Simulation summary

We ran GFN1-xTB (tight binding) on AlB3N4 (space group Imm2) (at 0.5 GPa) and found that its electron effective mass m* is 1.13 mₑ.
As measured, AlN (F-43m) has a smallest direct gap of 5.93 eV (film, spectroscopic ellipsometry). We ran GW (G0W0@PBE) on AlN (space group F-43m) (+0.8% biaxial strain in the (001) plane) and found that its computed direct band gap is 5.459 eV.